Experiment gives GaSe (2H epsilon layered hexagonal, P-6m2) a smallest direct gap of 2.02 eV (300 K, optical absorption).
Q: What does evGW@r²SCAN give for orthorhombic gallium selenide GaSe [Pnnm, #58]?
A: The calculated smallest direct gap is 2.430 eV and the median energy of the optical transitions is 4.751 eV.

Task: estimate the HSE06+D3(BJ) result for monoclinic C10H6B2F4N4 [C2/m, #12].
Answer: calculated smallest direct gap 5.069 eV